Computed values

CaC2-type strontium dicarbide by MACE-MPA-0 (machine-learned potential) → atomic volume 18.9 Å^3/atom; vs experiment: volume = 19.09 Å³/atom (diffraction)
NbBiSe$_{4}$, two-dimensional crystal, uniaxial strain of +1.5% in the sheet plane, transverse to the shortest primitive vector, no Poisson relaxation by PBEsol → vacuum work function 5.55 eV